Calculated properties

According to r²SCAN+rVV10, the (120) tetragonal Zn5SeS4 surface in I-4, #82 has an ionization potential of 6.23 eV.
According to r2SCAN, monoclinic Ti3O5 in C2/m, #12 (without spin polarization) has a density of 4.30 g/cm³ and a states at Fermi level of 0.426 per eV per atom. As measured, Ti3O5 (C2/m) has a density of 4.24 g/cm³ (298 K).
According to a hydrogen-like model (on r²SCAN+rVV10's band mass), the Li_i defect in rhombohedral Bi2GeS4 in R-3m, #166 (remark: a hydrogen-like estimate) has a defect's donor level, below the conduction-band bottom of 0.00 eV and a defect's deepest level, from the nearer band edge of 0.00 eV.
At the r²SCAN+rVV10 level, the (21-31) hexagonal SrAl5 surface in P6/mmm, #191 shows a surface energy of 0.99 J/m2.
At the r²SCAN+rVV10 level, sulvanite Cu3NbTe4 in P-43m shows a binding energy of a hydrogen-like donor of 152.3 meV, an orbital radius of a hydrogen-like donor of 4.8 Å and a static permittivity that screens a point charge of 9.8.
According to HSE06, clinopyroxene SrCoGe2O6 has a formation energy of -2.02 eV/atom.
According to a calculation of effective masses (r²SCAN on HSE06's structure, without spin-orbit coupling), rhombohedral Zn4SeS3 in R3m, #160 has a holes' distance to the next band at their edge of 0.00 eV.
According to r2SCAN, the (10-1) triclinic Cu3Mo2O9 surface in P-1, #2 has a surface energy of 0.61 J/m2.
At the an optimally tuned hybrid with spin-orbit coupling level, orthorhombic Sr2GeSe4 in Ama2, #40 shows a theoretical band gap of 3.30 eV. In the lab, it shows a band gap of 2.0 eV (optical).
According to PBEsol, the (017) orthorhombic TaNb2B4 surface in Immm, #71 has a surface energy of 3.33 J/m2.
At the r²SCAN+rVV10 level, the (112) tetragonal CaPd2P2 surface in I4/mmm, #139 shows a work function of 4.07 eV.
According to r²SCAN+rVV10, marcasite-type RuSb2 has a theoretical least direct gap of 0.60 eV. Experimentally, RuSb2 (Pnnm) has a smallest direct gap of 0.79 eV (orthorhombic marcasite-type, single crystal, along c, infrared reflectivity).
According to r2SCAN, monoclinic Fe2Co13 in C2/m, #12 has a largest atomic moment of 2.91 μB, a magnetisation of 2.07 T, a size of the spin polarisation at Fermi level of 61 % and a lead of parallel spins over the best other order of 110 meV per magnetic atom.
According to r²SCAN+rVV10, CsAlSe2 in C2/c has a bulk modulus of 17 GPa.
At the HSE06, as a correction to r²SCAN+rVV10 level, the (001) surface of RbCr3O8 in C2/m shows an ionisation energy by HSE06 of 5.73 eV and an electron affinity by HSE06 at the most stable face of 2.65 eV.
At the HSE06 level, monoclinic Cu2SiS3 in Cc shows a magnetic moment of 0.00 μB/atom.
According to r2SCAN, orthorhombic Ni5Cu7 in Cmmm, #65 has a density of 9.30 g/cm³, an energy above competing phases of 40 meV/atom, a cohesive energy of 4.17 eV/atom and a states at Fermi level of 0.67 per eV per atom.
At the r²SCAN+rVV10 level, Cu2InAlSeS3 in P1 shows a shear modulus of 30 GPa and a Young's modulus of 79 GPa.
According to PBEsol, tetragonal YTaGe in P4/nmm, #129 has a shear modulus of 48 GPa and a Young's modulus of 125 GPa.
At the HSE06 level, monoclinic Ca3N2 in C2/m, #12 shows a theoretical least direct gap of 2.48 eV. In experiments on Ca3N2 (α, anti-bixbyite, Ia-3), the band gap is 1.55 eV.
According to r2SCAN, the (01-12) surface of MoCr7 in R-3m has a work function of 4.66 eV.
According to r²SCAN+rVV10, the (211) surface of InGaAs2 in I-42d has a surface energy of 0.90 J/m2.
According to r²SCAN, without spin-orbit coupling, over all directions, wurtzite-stannite Cu2MgSiS4 has an electron effective mass of 0.30 m_e.
At the r2SCAN level, rhombohedral In6ReO12 in R-3, #148 shows a density of 7.57 g/cm³, an energy above competing phases of 43 meV/atom and a cohesive energy of 4.74 eV/atom.